Calculated properties

Within PBE, neutral B at an interstitial site in AgSnSe$_{2}$ (R$\bar{3}$m) (28-site supercell, all Δμ = 0 relative to the elemental phases) is found to have a formation enthalpy of 1.88 eV. BeHgZnTe$_{3}$(010) (Cm) (slab thickness = 8.5 Å) was studied in PW91, where its IP equals 5.23 eV. NbV$_{3}$O$_{10}$ (Pm) was studied in r²SCAN (remark: doubtful), where its hole conductivity effective mass (directional harmonic mean) equals 4.744 m0. F substituting for O (F_O) (next to 2 Co and 4 Li) in tetragonal LiCoO2 (lithium cobalt oxide) (#123) (12.5% F) was studied in PBE, where its lattice constant a equals 2.929 Å, its c-axis lattice parameter equals 3.915 Å, its average bond length at the dopant site (6 nearest neighbors) equals 2.076 Å and its volumetric strain based on volume per atom equals 2.391 %. Al incorporated on the Ge sublattice in a sheet of SnGeSSe$_{3}$ (dopant: Al, 16.7%) was studied in r²SCAN, where its vertical height h between the lowest and highest atoms equals 3.201 Å, its average bond length at the dopant site (6 nearest neighbors) equals 2.558 Å and its per-atom area change ΔA/A$_{0}$ equals -0.911 %. In experiments on bulk ZnSe (zincblende, F-43m), the band gap is 2.71 eV (300 K). ZnSe(110) (slab thickness = 11.9 Å) was studied in HSE06@PBE, where its calculated band-gap energy equals 2.74 eV. Within PBE+rVV10L, Ta$_{2}$O$_{5}$(010) (Cmmm) (slab thickness = 13.1 Å) is found to have an IP of 5.62 eV. rock-salt InP (Fm-3m) was studied in RPBE (remark: doubtful), where its DOS within ~0.4 eV of E$_{F}$ equals 0.475 states/eV per atom. Within PBE, Mg$_{3}$Ni$_{3}$As$_{4}$ (R3m) is found to have a DOS within ~0.4 eV of E$_{F}$ of 0.436 states/eV per atom. PbCdTe$_{2}$(11$\bar{2}$0) (R$\bar{3}$m) (slab thickness = 4.5 Å) was studied in PBE, where its calculated smallest direct gap equals 1.466 eV. SnPbC$_{2}$Si$_{12}$ (R3m) was studied in SevenNet-l3i5 (machine-learned potential), where its formation energy per atom equals 0.28 eV atom⁻¹. Within PET-OMat-S (machine-learned potential), CoFe(001) (P2/c) (slab thickness = 5.7 Å) is found to have a surface formation energy of 2.57 J/m². Hf$_{2}$ZrS$_{6}$ (C2/m) was studied in PBE+D3(BJ), where its atomic volume equals 21.7 Å³/atom. A sheet of SnSeS (P1) (1 layer) was studied in PBE+D3(BJ), where its formation energy per atom equals -0.36 eV atom⁻¹. In experiments on Th2Cu (I4/mcm), the volume is 26.00 Å³/atom (diffraction). Th2Cu (I4/mcm) was studied in r²SCAN, where its atomic volume equals 25.4 Å³/atom. rock-salt NaH(110) (slab thickness = 6.8 Å) was studied in HSE06, where its calculated smallest direct gap equals 4.357 eV. A (11-20) film of Y2ScAlO6 (about 8 Å thick) was studied in PBEsol, where its calculated band-gap energy equals 3.70 eV. Cs$_{3}$Rb$_{3}$Cl$_{3}$IBr$_{2}$(100) (Cmm2) (slab thickness = 8.7 Å) was studied in PBEsol, where its surface formation energy equals 0.15 J/m². BaSrH$_{3}$NO$_{6}$ (P$\bar{6}$) was studied in MACE-MPA-0 (machine-learned potential), where its formation energy per atom equals -1.72 eV atom⁻¹. Within HSE06@PBE, Al2In2BP5 (Cm) is found to have a calculated band-gap energy of 1.54 eV. Sn$_{3}$S$_{4}$Se$_{2}$ (P3m1) was studied in PBE+D3(BJ), where its atomic volume equals 23.4 Å³/atom. Within LDA, the (001) surface of MoFe2B4 (Immm) (6.3 Å film) (remark: doubtful: it includes the strain energy of another functional's geometry) is found to have a surface formation energy of 3.21 J/m². Within HSE06@PBE, ordered ZnSe$_{0.5}$Te$_{0.5}$(100) (Pmn2$_{1}$) (slab thickness = 4.1 Å) is found to have an IP of 6.37 eV. Within PBEsol+D3(BJ), a neutral Sn vacancy (site 3 of 3) in SnSiC2 (P3m1) (36-atom cell, from the pure elements) (remark: doubtful: it includes the strain energy of another functional's geometry) is found to have a formation enthalpy of 6.40 eV. Within r²SCAN, the (010) surface of InAl2AsBi2 (Cm) (8.9 Å film) is found to have a calculated smallest direct gap of 1.118 eV. BiF$_{5}$ (I4/m) was studied in r²SCAN+D3(BJ), where its calculated band-gap energy equals 2.59 eV. Zn5Se4Te (R3m) was studied in WC, where its calculated max. energy gap near E$_{F}$ equals 0.481 eV and its calculated ε(lowest unoccupied) − ε(highest occupied) equals 0.481 eV. Within MACE-MPA-0 (machine-learned potential), a neutral vacant Te site (site 5 of 6) in a sheet of BiSb$_{3}$Te$_{6}$ (20-site supercell, all Δμ = 0 relative to the elemental phases) is found to have a formation enthalpy of 1.01 eV. Zn incorporated on the Ag sublattice (site 2 of 2) in epsilon-Ag$_{3}$Sn (1/24 substitution) was studied in WC (remark: doubtful: it includes the strain energy of another functional's geometry), where its substitutional energy equals 0.14 eV. Within PBE+D3(BJ), a 2D sheet of WSeS (C2/m) (1L nanosheet) is found to have an energy of cleavage of 0.56 J/m². Ga incorporated on the Si sublattice (10-fold site) in CoNiSi$_{4}$ (Pmmn) (1/16 substitution) was studied in PBEsol, where its substitutional energy equals 0.53 eV. Mg$_{2}$CdZnO$_{4}$(11$\bar{2}$0) (R$\bar{3}$m) (slab thickness = 6.1 Å) was studied in PBEsol, where its IP equals 4.88 eV.